Computed values

Calculations on GeIr (space group P213, No. 198) with LDA yield a formation energy from the elements of -0.19 eV/atom. Experimentally, GeIr (Pnma) has a formation enthalpy of -66.21 kJ/mol (direct synthesis calorimetry).
Calculations on Al4As2Bi3Ga (space group I-4m2, No. 119) with vdW-DF-cx (remark: doubtful: it includes the strain energy of another functional's geometry) yield a formation energy from the elements of -0.05 eV/atom.
Calculations on ZrMoSe4 (space group C2/m) with HSE06 (remark: doubtful: it includes the strain energy of another functional's geometry) yield a formation energy from the elements of -0.95 eV/atom.
With AM05, we obtain for In3PSb2 (space group Imm2, No. 44) a formation energy from the elements of -0.11 eV/atom.
Calculations on AlH6Mn (space group R-3, No. 148) with RPA@PBEsol (remark: doubtful: it includes the strain energy of another functional's geometry) yield a formation energy from the elements of 0.23 eV/atom.
With r2SCAN, we obtain for Fe3OPd (space group Pm-3m, No. 221) a formation energy from the elements of -0.31 eV/atom.
Calculations on GeHfN4Pb2 (space group Cm, No. 8) with OFR2 yield a formation energy from the elements of -0.44 eV/atom.
Calculations on AsB3PSb (space group Cm, No. 8) with PET-OMat-S (machine-learned potential) yield a formation energy from the elements of 0.05 eV/atom.
With rMS-RPBEl, we obtain for Al3BN2Sb2 (space group P3m1, No. 156) a formation energy from the elements of -0.23 eV/atom.
Calculations on C6Nb5Zr (space group P4/mmm, No. 123) with PET-MAD-S 1.6 (machine-learned potential) yield a formation energy from the elements of -0.74 eV/atom.
Calculations on MgAs2O6 (space group P-31m) with SevenNet-l3i5 (machine-learned potential) yield a formation energy from the elements of -1.59 eV/atom.
With r2SCAN, we obtain for Ir6NbTi (space group P4/mmm, No. 123) a formation energy from the elements of -0.74 eV/atom.
Calculations on MgHgSe2 (space group P3m1) with SOGGA11 yield a formation energy from the elements of -0.73 eV/atom.
With SevenNet-l3i5 (machine-learned potential), we obtain for ClF2Na (space group R-3m, No. 166) a formation energy from the elements of -1.57 eV/atom.
With GAM, we obtain for Ca4N2ClI (space group R-3m) a formation energy from the elements of -1.01 eV/atom.
Calculations on As5B2GaIn2 (space group Cm, No. 8) with MACE-MPA-0 (machine-learned potential) yield a formation energy from the elements of 0.06 eV/atom.
Calculations on NiSi2W (space group Cm, No. 8) with HSE06 (remark: doubtful: it includes the strain energy of another functional's geometry) yield a formation energy from the elements of -0.16 eV/atom.
With HSE06, we obtain for RuTa4TiW4 (space group P-1, No. 2) a formation energy from the elements of -0.14 eV/atom.
Calculations on MoNi4 (space group R-3m) with BEEF-vdW yield a formation energy from the elements of 0.12 eV/atom.
Calculations on HfSbZn (space group P4/nmm, No. 129) with r2SCAN yield a formation energy from the elements of -0.38 eV/atom.
Calculations on Mg4ZnO5 (space group R-3m) with LDA yield a formation energy from the elements of -2.59 eV/atom.
Calculations on Al2PAs (space group P21/m) with PBEsol yield a formation energy from the elements of -0.22 eV/atom.
Calculations on BaCa3Te4 (space group P4/mmm, No. 123) with HSE06 yield a formation energy from the elements of -1.84 eV/atom.
Calculations on SrMgAu2Ga2 (space group P-3m1) with MS0 yield a formation energy from the elements of -0.72 eV/atom.